Relaxed structures from a DFT study of Fe on Hf's site in HfS2 (P-3m1)

They can include metastable forms and reference structures, such as a clean host or a free molecule. Learned potentials proposed many of the starting structures, and made any amorphous part.

A periodic cell (FeHf17S36, charge -2), relaxed in r2SCAN+rVV10 with forces of up to 0.16 eV/Å left:
54
Lattice="10.8913 0 0 5.4457 9.4321 0 0 0 11.7602" pbc="T T T"
Hf 3.521 0.006 0.003
Hf 7.379 0.017 -0.001
Hf 1.767 3.046 0
Hf 9.129 3.05 -0.001
Hf 3.706 6.376 0
Hf 7.207 6.364 0.002
Hf 10.906 6.294 0.081
S 10.891 1.986 1.395
S 3.647 2.106 1.431
S 7.254 2.11 1.431
S 5.448 5.212 1.431
S 9.06 5.228 1.419
S 12.737 5.225 1.421
S 7.166 8.438 1.39
S 10.894 8.417 1.419
S 14.624 8.445 1.394
S 10.891 4.187 4.444
S 9.076 7.339 4.44
S 12.71 7.34 4.444
S 1.818 1.048 4.45
S 9.078 1.05 4.451
S 5.446 1.052 4.454
S 3.638 4.19 4.457
S 7.258 4.191 4.453
S 5.45 7.334 4.452
Hf 0.003 -0.001 5.881
Hf 7.264 0.001 5.88
Hf 1.814 3.142 5.88
Hf 5.449 3.142 5.895
Hf 9.075 3.144 5.881
Hf 3.633 6.291 5.881
Hf 7.267 6.29 5.88
Hf 10.89 6.288 5.865
Hf 9.074 9.429 5.881
S 3.628 2.092 7.316
S 7.266 2.093 7.319
S 10.89 2.097 7.31
S 5.449 5.246 7.315
S 9.082 5.243 7.309
S 12.701 5.243 7.304
S 7.262 8.382 7.313
S 10.892 8.378 7.306
S 14.522 8.385 7.31
S 5.45 1.02 10.329
S 3.618 4.205 10.338
S 7.278 4.201 10.336
S 10.896 4.197 10.343
S 9.082 7.334 10.348
S 12.713 7.339 10.347
S 1.718 0.993 10.35
S 9.177 0.998 10.35
S 5.454 7.452 10.358
Hf 5.446 3.128 11.68
Fe 10.891 0.01 11.753

A periodic cell (FeHf17S36, charge -2, atomic moments summing to 1.9 μB), relaxed in r2SCAN+rVV10 with forces of up to 0.12 eV/Å left:
54
Lattice="10.8913 0 0 5.4457 9.4321 0 0 0 11.7602" pbc="T T T"
Hf 9.115 3.086 0.001
Hf 12.662 3.08 0.017
Hf 7.231 6.348 0.002
Hf 10.905 6.293 0.047
Fe 5.45 9.43 0.002
Hf 9.001 9.423 0.018
S 10.891 2.018 1.399
S 3.643 2.103 1.431
S 7.255 2.101 1.42
S 5.449 5.232 1.421
S 9.072 5.234 1.42
S 12.733 5.235 1.421
S 7.2 8.416 1.402
S 10.906 8.407 1.422
S 14.614 8.433 1.38
S 1.816 1.056 4.445
S 9.079 1.054 4.442
S 10.894 4.195 4.444
S 5.449 7.342 4.445
S 9.07 7.343 4.44
S 12.715 7.347 4.44
S 5.447 1.057 4.454
S 3.637 4.193 4.452
S 7.256 4.196 4.452
Hf 0.001 0.001 5.878
Hf 7.268 0.003 5.881
Hf 1.815 3.141 5.881
Hf 5.447 3.14 5.894
Hf 9.077 3.14 5.876
Hf 3.635 6.291 5.877
Hf 7.263 6.292 5.882
Hf 10.894 6.292 5.863
Hf 9.073 9.431 5.876
S 3.626 2.086 7.318
S 7.27 2.09 7.319
S 10.892 2.092 7.313
S 5.446 5.237 7.314
S 9.085 5.236 7.305
S 12.704 5.239 7.305
S 7.261 8.379 7.314
S 10.894 8.376 7.303
S 14.525 8.376 7.312
S 5.439 1.026 10.342
S 3.61 4.197 10.342
S 7.276 4.2 10.342
S 10.896 4.203 10.34
S 9.09 7.333 10.341
S 12.701 7.331 10.329
S 1.731 0.999 10.384
S 9.145 1.016 10.363
S 5.454 7.413 10.363
Hf 7.343 0.008 11.745
Hf 5.441 3.14 11.715
Hf 3.681 6.354 11.746

A periodic cell (FeHf17S36, atomic moments summing to 2.1 μB), relaxed in r2SCAN+rVV10 with forces of up to 0.12 eV/Å left:
54
Lattice="10.8913 0 0 5.4457 9.4321 0 0 0 11.7602" pbc="T T T"
Fe 0.006 0.007 0.008
Hf 7.298 0.004 0.012
Hf 3.65 6.322 0.021
Hf 7.256 6.315 0.012
Hf 10.897 6.289 0.033
S 10.897 1.939 1.349
S 3.637 2.102 1.415
S 7.271 2.104 1.424
S 5.454 5.234 1.429
S 9.075 5.232 1.445
S 12.713 5.227 1.442
S 10.887 8.393 1.44
S 7.136 8.464 1.364
S 14.652 8.462 1.367
S 1.815 1.046 4.442
S 9.077 1.046 4.442
S 3.635 4.188 4.45
S 10.893 4.183 4.434
S 5.446 7.335 4.444
S 9.069 7.338 4.438
S 12.715 7.337 4.435
S 5.447 1.054 4.451
S 7.257 4.187 4.45
Hf 3.628 0.001 5.877
Hf 1.815 3.139 5.876
Hf 5.445 3.144 5.892
Hf 9.078 3.139 5.876
Hf 3.634 6.288 5.878
Hf 7.257 6.286 5.879
Hf 10.893 6.285 5.864
Hf 5.445 9.431 5.877
Hf 12.71 9.43 5.877
S 3.625 2.092 7.321
S 7.266 2.091 7.319
S 10.892 2.094 7.311
S 5.444 5.244 7.323
S 9.08 5.24 7.303
S 12.704 5.239 7.304
S 7.261 8.382 7.31
S 10.891 8.377 7.304
S 14.522 8.381 7.312
S 5.456 1.04 10.323
S 3.635 4.205 10.326
S 7.276 4.203 10.322
S 10.895 4.204 10.331
S 9.087 7.333 10.341
S 1.683 0.972 10.409
S 9.21 0.976 10.399
S 12.709 7.337 10.35
S 5.453 7.486 10.412
Hf 1.807 3.13 11.74
Hf 5.449 3.142 11.74
Hf 9.092 3.126 11.749
Hf 3.61 0.002 11.75

A periodic cell (FeHf17S36, atomic moments summing to 3.8 μB), relaxed in r2SCAN+rVV10 with forces of up to 0.11 eV/Å left:
54
Lattice="10.8913 0 0 5.4457 9.4321 0 0 0 11.7602" pbc="T T T"
Fe 0.011 0.012 0.015
Hf 7.277 6.297 0.036
Hf 10.917 6.293 0.02
Hf 12.678 3.143 0.06
Hf 9.068 9.394 0.099
S 14.662 8.472 1.312
S 10.876 2.009 1.385
S 7.264 2.086 1.397
S 5.43 5.239 1.417
S 9.092 5.218 1.444
S 12.733 5.268 1.446
S 7.23 8.393 1.445
S 10.956 8.387 1.444
S 3.639 2.107 1.457
S 1.817 1.047 4.447
S 9.076 1.046 4.443
S 5.447 1.052 4.45
S 7.256 4.189 4.45
S 10.895 4.186 4.439
S 5.447 7.335 4.445
S 9.074 7.337 4.443
S 12.715 7.339 4.436
S 3.635 4.19 4.451
Hf 3.632 0 5.879
Hf 1.817 3.141 5.88
Hf 5.445 3.143 5.891
Hf 9.077 3.141 5.877
Hf 3.633 6.288 5.878
Hf 7.26 6.287 5.881
Hf 10.896 6.288 5.867
Hf 5.446 9.431 5.879
Hf 12.708 9.431 5.878
S 3.626 2.091 7.323
S 7.263 2.092 7.316
S 10.892 2.095 7.312
S 5.444 5.242 7.32
S 9.083 5.24 7.307
S 12.706 5.24 7.307
S 7.263 8.384 7.313
S 10.894 8.379 7.307
S 14.521 8.382 7.311
S 5.389 1.044 10.318
S 9.116 1.041 10.319
S 3.613 4.167 10.318
S 7.25 4.216 10.314
S 10.915 4.196 10.34
S 12.704 7.327 10.303
S 9.086 7.347 10.364
S 5.469 7.428 10.378
S 1.681 0.964 10.457
Hf 7.283 0.038 11.663
Hf 5.429 3.137 11.743
Hf 9.062 3.142 11.717
Hf 3.668 6.303 11.7

A periodic cell (FeHf17S36, charge +2, atomic moments summing to 3.7 μB), relaxed in r2SCAN+rVV10 with forces of up to 0.16 eV/Å left:
54
Lattice="10.8913 0 0 5.4457 9.4321 0 0 0 11.7602" pbc="T T T"
Fe 0.017 0.01 0.041
Hf 5.452 3.14 0.009
Hf 9.082 3.149 0.014
Hf 1.823 3.155 0.007
Hf 10.899 6.285 0.018
Hf 9.098 9.428 0.003
Hf 12.708 9.429 0.011
S 10.901 1.939 1.375
S 3.632 2.09 1.432
S 7.274 2.088 1.436
S 5.452 5.244 1.427
S 7.123 8.467 1.358
S 14.667 8.457 1.363
S 9.078 5.239 1.458
S 12.714 5.242 1.459
S 10.901 8.38 1.46
S 9.074 1.048 4.434
S 1.814 1.051 4.433
S 5.445 1.058 4.442
S 3.635 4.193 4.44
S 7.254 4.192 4.44
S 10.89 4.186 4.423
S 5.442 7.338 4.43
S 9.07 7.341 4.425
S 12.714 7.343 4.422
Hf 3.625 0.002 5.868
Hf 7.26 0 5.871
Hf 10.89 0 5.869
Hf 5.441 3.148 5.886
Hf 9.074 3.146 5.869
Hf 12.705 3.148 5.871
Hf 7.255 6.292 5.869
Hf 10.896 6.29 5.855
Hf 14.519 6.292 5.87
S 3.62 2.096 7.315
S 7.263 2.094 7.314
S 10.888 2.098 7.306
S 9.078 5.248 7.296
S 12.699 5.246 7.302
S 5.44 5.253 7.317
S 7.259 8.387 7.307
S 10.886 8.38 7.299
S 14.518 8.387 7.309
S 5.456 1.045 10.319
S 3.64 4.184 10.318
S 7.273 4.187 10.319
S 10.898 4.185 10.346
S 9.083 7.337 10.341
S 12.713 7.336 10.341
S 1.683 0.966 10.423
S 9.233 0.963 10.432
S 5.454 7.489 10.414
Hf 3.635 6.28 11.758
Hf 7.266 6.278 11.754

A periodic cell (FeHf17S36, charge +2, atomic moments summing to 2.3 μB), relaxed in r2SCAN+rVV10 with forces of up to 0.23 eV/Å left:
54
Lattice="10.8913 0 0 5.4457 9.4321 0 0 0 11.7602" pbc="T T T"
Hf 3.642 0.007 0.013
Hf 7.271 0.008 0.004
Hf 1.833 3.146 0.006
Hf 5.453 3.144 0.041
Hf 3.647 6.297 0
Hf 7.26 6.295 -0.001
Hf 10.894 6.289 0.015
Fe 0.018 0.019 0.105
S 10.899 1.939 1.394
S 7.279 2.093 1.443
S 9.073 5.233 1.444
S 12.721 5.236 1.444
S 5.453 5.252 1.44
S 10.9 8.396 1.449
S 7.136 8.464 1.401
S 14.656 8.461 1.396
S 3.633 2.095 1.452
S 1.814 1.043 4.427
S 9.078 1.044 4.428
S 5.443 1.053 4.433
S 3.637 4.186 4.437
S 7.253 4.188 4.436
S 10.891 4.178 4.408
S 5.447 7.336 4.428
S 9.064 7.341 4.407
S 12.715 7.34 4.412
Hf 10.886 6.287 5.833
Hf 7.257 0 5.861
Hf 5.445 3.14 5.881
Hf 9.074 3.143 5.861
Hf 12.704 3.141 5.862
Hf 3.629 6.287 5.862
Hf 7.262 6.288 5.864
Hf 5.445 9.429 5.872
Hf 9.075 9.427 5.862
S 3.618 2.087 7.308
S 7.268 2.09 7.309
S 10.887 2.096 7.301
S 5.444 5.249 7.309
S 9.083 5.244 7.288
S 12.692 5.245 7.284
S 7.261 8.384 7.302
S 10.889 8.371 7.287
S 14.515 8.385 7.299
S 5.448 1.044 10.339
S 3.635 4.189 10.337
S 7.27 4.195 10.333
S 10.905 4.18 10.347
S 9.075 7.35 10.347
S 12.719 7.342 10.344
S 1.681 0.964 10.423
S 9.221 0.968 10.415
S 5.454 7.492 10.413
Hf 9.074 3.143 11.754

A periodic cell (FeHf17S36, charge -1, atomic moments summing to 1.1 μB), relaxed in r2SCAN+rVV10 with forces of up to 0.11 eV/Å left:
54
Lattice="10.8913 0 0 5.4457 9.4321 0 0 0 11.7602" pbc="T T T"
Fe 0.004 0.001 0
Hf 7.327 0.003 0.001
Hf 9.11 3.099 0.001
Hf 3.669 6.336 0
Hf 9.018 9.428 0
Hf 10.904 6.295 0.057
S 10.896 1.982 1.367
S 3.641 2.101 1.42
S 7.254 2.103 1.419
S 5.449 5.228 1.421
S 9.07 5.235 1.435
S 12.725 5.232 1.438
S 7.165 8.441 1.367
S 10.895 8.403 1.438
S 14.626 8.441 1.371
S 5.447 1.056 4.448
S 3.639 4.188 4.446
S 10.894 4.189 4.44
S 9.076 7.339 4.441
S 12.712 7.339 4.438
S 9.073 1.05 4.453
S 1.823 1.053 4.454
S 7.255 4.188 4.452
S 5.445 7.331 4.452
Hf 0.002 0 5.88
Hf 5.443 3.143 5.891
Hf 9.078 3.148 5.88
Hf 1.819 3.151 5.881
Hf 3.627 6.282 5.879
Hf 7.265 6.286 5.88
Hf 10.896 6.289 5.869
Hf 9.083 9.431 5.881
Hf 12.702 9.43 5.879
S 3.625 2.092 7.32
S 7.266 2.093 7.316
S 10.895 2.1 7.309
S 5.446 5.245 7.317
S 9.086 5.245 7.31
S 12.7 5.245 7.314
S 7.267 8.383 7.309
S 10.892 8.374 7.313
S 14.518 8.38 7.307
S 5.45 1.032 10.323
S 3.62 4.201 10.321
S 7.275 4.199 10.324
S 10.896 4.206 10.339
S 9.09 7.33 10.34
S 12.704 7.333 10.339
S 1.719 0.992 10.389
S 9.18 0.992 10.393
S 5.45 7.451 10.393
Hf 5.444 3.139 11.702
Hf 1.787 3.095 11.759
Hf 7.238 6.332 11.759

A periodic cell (FeHf17S36, charge -1, atomic moments summing to 2.9 μB), relaxed in r2SCAN+rVV10:
54
Lattice="10.8913 0 0 5.4457 9.4321 0 0 0 11.7602" pbc="T T T"
Fe 0.004 0.001 0
Hf 10.907 6.317 0.045
Hf 9.008 9.416 0.018
Hf 9.112 3.13 0.06
Hf 12.653 3.123 0.08
S 14.651 8.44 1.327
S 3.649 2.089 1.442
S 7.252 2.092 1.437
S 5.448 5.227 1.392
S 9.052 5.27 1.437
S 12.744 5.283 1.433
S 7.164 8.417 1.369
S 10.908 8.404 1.437
S 10.89 2.108 1.477
S 1.816 1.048 4.448
S 9.078 1.048 4.448
S 10.894 4.191 4.448
S 5.448 7.337 4.445
S 9.075 7.34 4.444
S 12.713 7.34 4.44
S 5.449 1.05 4.452
S 3.634 4.191 4.451
S 7.26 4.189 4.451
Hf 0.001 0 5.88
Hf 3.63 0.002 5.88
Hf 7.266 0 5.88
Hf 1.816 3.142 5.882
Hf 5.446 3.142 5.889
Hf 9.079 3.142 5.881
Hf 3.635 6.29 5.878
Hf 7.26 6.288 5.878
Hf 10.895 6.29 5.871
S 3.629 2.093 7.32
S 7.264 2.092 7.317
S 10.893 2.095 7.313
S 5.446 5.24 7.314
S 9.08 5.242 7.308
S 12.707 5.242 7.308
S 7.262 8.383 7.31
S 10.893 8.383 7.308
S 14.524 8.383 7.312
S 5.438 1.027 10.32
S 3.602 4.151 10.329
S 7.292 4.162 10.324
S 5.455 7.325 10.283
S 9.094 7.342 10.325
S 12.694 7.345 10.319
S 1.694 0.994 10.433
S 9.182 1.016 10.391
S 10.896 4.204 10.366
Hf 7.337 0.019 11.741
Hf 5.439 3.112 11.715
Hf 3.691 6.311 11.681
Hf 7.233 6.303 11.7

A periodic cell (FeHf17S36, charge -1, atomic moments summing to 4.6 μB), relaxed in r2SCAN+rVV10:
54
Lattice="10.8913 0 0 5.4457 9.4321 0 0 0 11.7602" pbc="T T T"
Fe 0.004 0.001 0.001
Hf 7.307 0.001 0.003
Hf 9.1 3.103 -0.001
Hf 7.245 6.33 0
Hf 10.892 6.286 0.041
Hf 14.542 6.33 0.005
S 3.645 2.101 1.425
S 7.256 2.1 1.43
S 10.895 2.051 1.405
S 5.449 5.232 1.425
S 9.073 5.233 1.435
S 12.714 5.23 1.434
S 7.227 8.408 1.407
S 10.892 8.395 1.433
S 14.555 8.404 1.415
S 1.818 1.049 4.449
S 9.078 1.051 4.449
S 7.261 4.19 4.447
S 10.893 4.189 4.446
S 5.45 7.336 4.448
S 9.075 7.337 4.445
S 12.711 7.338 4.446
S 5.448 1.053 4.45
S 3.635 4.19 4.451
Hf 0.001 0.001 5.88
Hf 3.633 0 5.88
Hf 7.264 0.002 5.881
Hf 1.817 3.144 5.882
Hf 5.45 3.146 5.887
Hf 9.076 3.146 5.881
Hf 3.635 6.288 5.879
Hf 7.263 6.285 5.88
Hf 10.892 6.287 5.873
S 3.632 2.095 7.315
S 7.265 2.095 7.317
S 10.891 2.097 7.312
S 5.448 5.242 7.316
S 9.08 5.241 7.312
S 12.707 5.242 7.309
S 7.263 8.381 7.31
S 10.894 8.381 7.31
S 14.523 8.383 7.311
S 1.789 1.03 10.345
S 5.453 1.036 10.325
S 3.63 4.202 10.327
S 7.272 4.199 10.325
S 10.894 4.2 10.332
S 9.09 7.333 10.33
S 12.697 7.333 10.334
S 9.118 1.026 10.352
S 5.449 7.382 10.356
Hf 5.453 3.144 11.718
Hf 3.592 0.001 11.756
Hf 1.8 3.105 11.754

A periodic cell (FeHf17S36, charge +1, atomic moments summing to 3 μB), relaxed in r2SCAN+rVV10:
54
Lattice="10.8913 0 0 5.4457 9.4321 0 0 0 11.7602" pbc="T T T"
Fe 0.01 0.01 0.017
Hf 3.635 0 0.006
Hf 5.45 3.145 0.006
Hf 3.641 6.298 0
Hf 7.261 6.298 0.005
Hf 10.894 6.291 0.002
S 10.896 1.936 1.36
S 3.63 2.095 1.429
S 7.277 2.091 1.423
S 5.449 5.249 1.427
S 9.073 5.234 1.437
S 12.717 5.238 1.436
S 10.897 8.392 1.44
S 7.13 8.466 1.373
S 14.658 8.464 1.367
S 1.817 1.048 4.442
S 9.077 1.048 4.443
S 10.892 4.179 4.427
S 5.448 7.333 4.445
S 9.067 7.339 4.431
S 12.716 7.339 4.432
S 5.446 1.058 4.453
S 3.639 4.186 4.452
S 7.253 4.187 4.452
Hf 1.815 3.144 5.877
Hf 5.447 3.144 5.899
Hf 9.078 3.145 5.875
Hf 3.631 6.284 5.879
Hf 7.262 6.285 5.881
Hf 10.891 6.284 5.856
Hf 5.447 9.431 5.879
Hf 9.076 9.43 5.877
Hf 12.708 9.431 5.878
S 3.621 2.089 7.323
S 7.271 2.09 7.324
S 10.891 2.096 7.312
S 5.447 5.249 7.327
S 9.086 5.242 7.305
S 12.698 5.242 7.303
S 7.263 8.382 7.313
S 10.891 8.371 7.301
S 14.521 8.382 7.312
S 5.447 1.043 10.326
S 3.631 4.195 10.324
S 7.271 4.201 10.324
S 10.901 4.187 10.337
S 9.071 7.346 10.339
S 12.718 7.34 10.336
S 1.683 0.968 10.403
S 9.218 0.969 10.396
S 5.453 7.499 10.404
Hf 7.269 0.003 11.757
Hf 1.822 3.145 11.759
Hf 9.08 3.142 11.751

A periodic cell (FeHf17S36, charge +1, net moment 3 μB), relaxed in HSE06:
54
Lattice="10.8913 0 0 5.4457 9.4321 0 0 0 11.7602" pbc="T T T"
Fe 0.007 0.004 0.006
Hf 5.449 3.147 0.018
Hf 1.823 3.151 0
Hf 3.637 6.29 -0.001
Hf 7.266 6.29 0.003
Hf 9.087 9.431 0.006
S 10.895 1.946 1.357
S 3.627 2.093 1.428
S 7.276 2.093 1.424
S 9.08 5.237 1.433
S 12.712 5.24 1.432
S 5.45 5.25 1.428
S 10.899 8.389 1.435
S 7.137 8.462 1.368
S 14.654 8.46 1.366
S 1.818 1.049 4.447
S 9.077 1.049 4.447
S 10.893 4.18 4.428
S 5.448 7.332 4.449
S 9.068 7.338 4.433
S 12.715 7.338 4.435
S 5.445 1.059 4.456
S 3.639 4.186 4.453
S 7.253 4.187 4.453
Hf 7.263 -0.001 5.878
Hf 5.447 3.146 5.9
Hf 9.078 3.147 5.876
Hf 12.706 3.145 5.877
Hf 3.632 6.284 5.88
Hf 7.263 6.284 5.883
Hf 10.891 6.282 5.856
Hf 5.448 9.431 5.88
Hf 9.075 9.429 5.879
S 3.622 2.091 7.323
S 7.272 2.092 7.322
S 10.891 2.097 7.31
S 5.447 5.249 7.328
S 9.086 5.243 7.306
S 12.698 5.243 7.304
S 7.263 8.381 7.313
S 10.892 8.37 7.3
S 14.521 8.382 7.31
S 5.448 1.048 10.33
S 3.634 4.194 10.328
S 7.265 4.197 10.328
S 10.9 4.188 10.334
S 9.072 7.344 10.336
S 12.719 7.341 10.335
S 1.688 0.972 10.401
S 9.21 0.974 10.395
S 5.453 7.484 10.401
Hf 10.894 6.291 11.748
Hf 7.263 0.004 11.758
Hf 9.078 3.149 11.754

A periodic cell (FeHf17S36, net moment 2 μB), relaxed in HSE06:
54
Lattice="10.8913 0 0 5.4457 9.4321 0 0 0 11.7602" pbc="T T T"
Fe 0.005 0.004 0.004
Hf 7.297 0.005 0.009
Hf 3.647 6.316 0.018
Hf 7.259 6.313 0.01
Hf 10.898 6.288 0.028
S 10.897 1.949 1.353
S 3.631 2.102 1.412
S 7.272 2.106 1.421
S 5.454 5.234 1.424
S 9.076 5.231 1.44
S 12.715 5.228 1.44
S 10.892 8.395 1.433
S 7.144 8.457 1.364
S 14.645 8.454 1.369
S 1.814 1.047 4.445
S 9.078 1.046 4.445
S 10.893 4.182 4.438
S 5.446 7.337 4.447
S 9.069 7.338 4.444
S 12.715 7.337 4.44
S 5.448 1.055 4.456
S 3.634 4.189 4.453
S 7.258 4.187 4.454
Hf -0.001 -0.001 5.878
Hf 3.627 0.002 5.879
Hf 1.815 3.139 5.878
Hf 5.445 3.146 5.894
Hf 9.079 3.139 5.877
Hf 3.635 6.288 5.88
Hf 7.255 6.286 5.88
Hf 10.895 6.284 5.864
Hf 12.713 9.431 5.878
S 3.626 2.094 7.32
S 7.266 2.092 7.317
S 10.893 2.094 7.31
S 5.444 5.244 7.324
S 9.08 5.24 7.301
S 12.706 5.239 7.304
S 7.26 8.382 7.309
S 10.892 8.377 7.3
S 14.523 8.381 7.311
S 5.454 1.036 10.327
S 3.632 4.205 10.328
S 7.272 4.204 10.325
S 10.894 4.206 10.329
S 9.087 7.331 10.34
S 12.709 7.336 10.349
S 1.693 0.98 10.402
S 9.203 0.983 10.397
S 5.451 7.478 10.407
Hf 5.449 3.14 11.739
Hf 9.092 3.13 11.748
Hf 12.695 3.132 11.742
Hf 3.61 -0.001 11.753

A periodic cell (FeHf17S36, net moment 4 μB), relaxed in HSE06:
54
Lattice="10.8913 0 0 5.4457 9.4321 0 0 0 11.7602" pbc="T T T"
Fe 0.007 0.004 0.008
Hf 7.282 6.298 0.044
Hf 10.917 6.296 0.014
Hf 12.679 3.141 0.055
Hf 9.066 9.397 0.101
S 14.647 8.464 1.321
S 10.876 2.003 1.378
S 7.266 2.085 1.394
S 5.429 5.239 1.418
S 9.099 5.213 1.438
S 12.733 5.265 1.44
S 7.227 8.396 1.443
S 10.959 8.391 1.437
S 3.637 2.109 1.456
S 9.076 1.045 4.446
S 10.895 4.186 4.443
S 5.447 7.335 4.448
S 9.074 7.338 4.447
S 12.716 7.338 4.438
S 1.817 1.047 4.45
S 5.448 1.053 4.451
S 3.636 4.19 4.452
S 7.257 4.188 4.453
Hf 3.633 0.002 5.881
Hf 1.819 3.142 5.88
Hf 5.444 3.143 5.891
Hf 9.077 3.14 5.877
Hf 3.632 6.288 5.879
Hf 7.259 6.287 5.881
Hf 10.897 6.288 5.868
Hf 5.446 9.431 5.879
Hf 12.708 9.43 5.878
S 3.627 2.093 7.322
S 7.263 2.092 7.314
S 10.893 2.095 7.309
S 5.444 5.242 7.318
S 9.083 5.241 7.304
S 12.706 5.24 7.307
S 7.264 8.384 7.31
S 10.894 8.379 7.307
S 14.522 8.382 7.309
S 5.386 1.043 10.325
S 9.118 1.038 10.317
S 3.612 4.169 10.325
S 7.248 4.221 10.321
S 10.915 4.199 10.338
S 12.705 7.327 10.302
S 1.694 0.971 10.447
S 9.086 7.349 10.366
S 5.468 7.427 10.383
Hf 7.283 0.037 11.66
Hf 5.43 3.137 11.749
Hf 9.064 3.139 11.711
Hf 3.662 6.302 11.705

A periodic cell (FeHf17S36, charge -1, net moment 1 μB), relaxed in HSE06:
54
Lattice="10.8913 0 0 5.4457 9.4321 0 0 0 11.7602" pbc="T T T"
Fe 0.004 0.001 0
Hf 9.108 3.1 0.001
Hf 12.675 3.093 0.001
Hf 9.014 9.428 0.001
Hf 10.903 6.294 0.057
S 10.891 1.977 1.367
S 3.641 2.101 1.416
S 7.253 2.105 1.416
S 5.451 5.224 1.417
S 9.069 5.234 1.43
S 12.729 5.23 1.43
S 7.157 8.44 1.366
S 10.896 8.408 1.429
S 14.635 8.446 1.365
S 10.894 4.19 4.446
S 9.077 7.338 4.446
S 12.711 7.338 4.444
S 9.074 1.05 4.456
S 1.821 1.052 4.456
S 5.447 1.055 4.452
S 3.637 4.19 4.451
S 7.256 4.189 4.454
S 5.446 7.332 4.455
Hf 0.002 0 5.88
Hf 3.636 -0.001 5.881
Hf 1.819 3.149 5.881
Hf 5.444 3.144 5.889
Hf 9.078 3.148 5.88
Hf 3.628 6.284 5.879
Hf 7.265 6.286 5.88
Hf 10.896 6.288 5.87
Hf 12.703 9.43 5.879
S 3.627 2.093 7.314
S 7.265 2.094 7.311
S 10.895 2.099 7.306
S 5.447 5.244 7.312
S 9.084 5.245 7.307
S 12.702 5.243 7.309
S 7.266 8.383 7.306
S 10.892 8.376 7.308
S 14.52 8.381 7.305
S 5.45 1.026 10.331
S 3.616 4.203 10.33
S 7.276 4.199 10.329
S 10.894 4.209 10.343
S 9.092 7.327 10.344
S 12.704 7.332 10.344
S 1.71 0.987 10.395
S 9.188 0.993 10.394
S 5.454 7.456 10.394
Hf 5.443 3.139 11.703
Hf 7.332 0.004 11.759
Hf 3.672 6.34 11.759
Hf 7.238 6.332 11.759

A periodic cell (FeHf17S36, charge -1, net moment 3 μB), relaxed in HSE06:
54
Lattice="10.8913 0 0 5.4457 9.4321 0 0 0 11.7602" pbc="T T T"
Fe 0.004 0.001 0
Hf 10.906 6.316 0.046
Hf 9.01 9.417 0.017
Hf 9.112 3.133 0.067
Hf 12.655 3.124 0.083
S 14.639 8.432 1.336
S 3.65 2.091 1.441
S 7.25 2.092 1.437
S 5.448 5.226 1.388
S 9.051 5.275 1.434
S 12.746 5.284 1.431
S 7.17 8.408 1.366
S 10.908 8.408 1.433
S 10.889 2.12 1.483
S 1.816 1.047 4.45
S 9.078 1.048 4.449
S 5.448 7.338 4.447
S 9.075 7.34 4.448
S 12.712 7.34 4.443
S 5.449 1.05 4.453
S 3.634 4.191 4.454
S 7.26 4.189 4.453
S 10.895 4.19 4.452
Hf 0 0 5.88
Hf 3.631 0.003 5.88
Hf 7.266 -0.001 5.88
Hf 1.818 3.14 5.883
Hf 5.447 3.142 5.888
Hf 9.078 3.141 5.881
Hf 3.635 6.292 5.877
Hf 7.259 6.289 5.878
Hf 10.895 6.291 5.872
S 3.631 2.094 7.318
S 7.263 2.092 7.315
S 10.893 2.095 7.311
S 5.445 5.24 7.311
S 9.08 5.242 7.305
S 12.709 5.241 7.306
S 7.262 8.384 7.308
S 10.893 8.384 7.307
S 14.524 8.384 7.311
S 5.437 1.023 10.324
S 3.599 4.148 10.331
S 7.294 4.158 10.327
S 5.455 7.313 10.277
S 9.096 7.342 10.324
S 12.694 7.343 10.319
S 1.705 1.003 10.424
S 9.175 1.026 10.394
S 10.896 4.205 10.37
Hf 7.335 0.018 11.742
Hf 5.439 3.113 11.714
Hf 3.689 6.309 11.678
Hf 7.233 6.3 11.693

A periodic cell (FeHf17S36, charge -1, net moment 5 μB), relaxed in HSE06:
54
Lattice="10.8913 0 0 5.4457 9.4321 0 0 0 11.7602" pbc="T T T"
Fe 0.004 0 0
Hf 7.307 0.002 0.001
Hf 9.105 3.107 0.004
Hf 12.682 3.108 0.001
Hf 10.899 6.294 0.04
Hf 9.037 9.43 -0.001
S 10.895 2.05 1.411
S 3.64 2.1 1.427
S 7.257 2.1 1.428
S 5.45 5.226 1.427
S 9.071 5.239 1.428
S 12.721 5.236 1.43
S 7.234 8.403 1.41
S 10.893 8.399 1.433
S 14.553 8.401 1.412
S 3.633 4.19 4.449
S 7.263 4.192 4.45
S 10.894 4.191 4.444
S 5.448 7.335 4.45
S 9.079 7.335 4.444
S 12.708 7.336 4.446
S 1.82 1.052 4.451
S 5.446 1.051 4.451
S 9.078 1.05 4.452
Hf 0.004 0 5.881
Hf 7.262 -0.001 5.88
Hf 5.447 3.147 5.884
Hf 9.081 3.148 5.882
Hf 12.706 3.147 5.882
Hf 3.632 6.286 5.878
Hf 7.265 6.289 5.879
Hf 10.892 6.285 5.875
Hf 9.077 9.429 5.88
S 3.63 2.095 7.312
S 7.265 2.097 7.312
S 10.893 2.096 7.312
S 5.449 5.244 7.312
S 9.079 5.242 7.313
S 12.706 5.243 7.311
S 7.264 8.382 7.312
S 10.893 8.379 7.31
S 14.523 8.382 7.308
S 1.791 1.031 10.348
S 5.451 1.034 10.327
S 3.624 4.197 10.33
S 7.273 4.194 10.332
S 10.894 4.208 10.333
S 9.089 7.333 10.332
S 12.703 7.333 10.333
S 5.449 7.383 10.349
S 9.111 1.03 10.35
Hf 5.445 3.139 11.721
Hf 3.662 6.326 11.759
Hf 7.239 6.326 11.755
